{"compound": "EuGaGe", "space_group": "P63/mmc", "method": "PBEsol", "unit-cell parameter a [Å]": 4.215, "cell parameter along the c axis [Å]": 17.09, "experiment": "a = 4.265, c = 18.041 Å (292 K, diffraction)"}
{"compound": "SbP", "space_group": "P-1, triclinic", "method": "r2SCAN+D3(BJ)", "unit-cell parameter a [Å]": 3.192, "cell parameter along the b axis [Å]": 5.598, "cell parameter along the c axis [Å]": 6.108, "density [g/cm³]": 4.990, "average nearest-neighbor distance ⟨dNN⟩ [Å]": 2.391, "average layer-to-layer distance [Å]": 5.398}
{"compound": "TiPtAu", "system": "(001) film, about 8 Å thick (on the ordered crystal's own axes)", "method": "PBEsol", "unit-cell parameter a [Å]": 3.350, "average nearest-neighbor distance ⟨dNN⟩ [Å]": 2.702, "distance between the outermost atomic planes [Å]": 7.029}
{"compound": "ZrNbSi", "space_group": "Pnma, orthorhombic", "method": "r2SCAN", "unit-cell parameter a [Å]": 7.002, "cell parameter along the b axis [Å]": 3.640, "cell parameter along the c axis [Å]": 8.494, "density [g/cm³]": 6.512, "average nearest-neighbor distance ⟨dNN⟩ [Å]": 2.668, "minimum interatomic distance [Å]": 2.613}
{"compound": "Li2Ag2TiS4", "space_group": "I-42m, tetragonal", "system": "substitutional Sb on the Ti site, substitution level 1/4", "method": "HSE06", "unit-cell parameter a [Å]": 6.002, "cell parameter along the c axis [Å]": 10.95, "mean dopant-site bond length (CN = 4) [Å]": 2.476, "volume change per atom [%]": 2.532}
{"compound": "Y2CuGa", "space_group": "Fm-3m", "method": "r2SCAN", "unit-cell parameter a [Å]": 7.058, "density [g/cm³]": 5.876, "average nearest-neighbor distance ⟨dNN⟩ [Å]": 3.056, "minimum interatomic distance [Å]": 3.056}
{"compound": "KHgC3N3S3", "space_group": "P21/m, monoclinic", "system": "substitutional Ge on the C site (site 3 of 3), substitution level 1/12", "method": "r2SCAN", "unit-cell parameter a [Å]": 11.33, "cell parameter along the b axis [Å]": 4.054, "cell parameter along the c axis [Å]": 11.78, "average nearest-neighbor distance at the doped site [Å]": 1.657, "volume change per atom [%]": 2.307}
{"compound": "Fe2Co", "space_group": "P-6m2, hexagonal", "system": "substitutional Cu on the Co site, substitution level 1/18", "method": "r2SCAN", "unit-cell parameter a [Å]": 2.493, "cell parameter along the c axis [Å]": 12.95, "mean dopant-site bond length (CN = 12) [Å]": 2.509, "volume change per atom [%]": 17.53}
{"compound": "InAl2As2Sb", "space_group": "Pm, monoclinic", "method": "r2SCAN", "unit-cell parameter a [Å]": 7.322, "cell parameter along the b axis [Å]": 4.225, "cell parameter along the c axis [Å]": 10.37}
{"compound": "hP16-WB3", "space_group": "P63/mmc, hexagonal", "method": "r2SCAN", "unit-cell parameter a [Å]": 5.182, "cell parameter along the c axis [Å]": 6.297, "experiment": "a = 5.199, c = 6.347 Å (hexagonal, 300 K, powder X-ray diffraction)"}
{"compound": "Sc4InAlN6", "space_group": "P2/m", "system": "Pb substituting for Al, 1 in 4", "method": "r2SCAN", "unit-cell parameter a [Å]": 5.526, "cell parameter along the b axis [Å]": 3.189, "cell parameter along the c axis [Å]": 7.736, "mean dopant-site bond length (CN = 6) [Å]": 2.321, "volume change per atom [%]": 2.358}
{"compound": "VCo3Se4", "space_group": "P-43m, cubic", "system": "substitutional As on the Se site, x_As = 12.5%", "method": "r2SCAN", "unit-cell parameter a [Å]": 5.291, "mean dopant-site bond length (CN = 4) [Å]": 2.330, "volume change per atom [%]": -0.423}
{"compound": "Ga4TeSe2S", "space_group": "P3m1, trigonal", "system": "substitutional As on the S site, substitution level 1/4", "method": "r2SCAN+D3(BJ)", "unit-cell parameter a [Å]": 3.803, "cell parameter along the c axis [Å]": 15.96, "mean dopant-site bond length (CN = 3) [Å]": 2.423, "volume change per atom [%]": -0.429}
{"compound": "TiTe", "space_group": "Pnma, orthorhombic", "system": "substitutional P on the Te site, substitution level 1/16", "method": "r2SCAN", "unit-cell parameter a [Å]": 6.736, "cell parameter along the b axis [Å]": 3.764, "cell parameter along the c axis [Å]": 6.708, "mean dopant-site bond length (CN = 6) [Å]": 2.604, "volume change per atom [%]": -1.408}
{"compound": "Li3BrI2", "space_group": "Imm2", "method": "HSE06", "unit-cell parameter a [Å]": 4.406, "cell parameter along the b axis [Å]": 13.23, "cell parameter along the c axis [Å]": 6.196}
{"compound": "CoPt2", "space_group": "Cmcm, orthorhombic", "method": "PBEsol", "unit-cell parameter a [Å]": 3.759, "cell parameter along the b axis [Å]": 11.43, "cell parameter along the c axis [Å]": 3.820, "density [g/cm³]": 18.18, "average nearest-neighbor distance ⟨dNN⟩ [Å]": 2.627, "minimum interatomic distance [Å]": 2.603}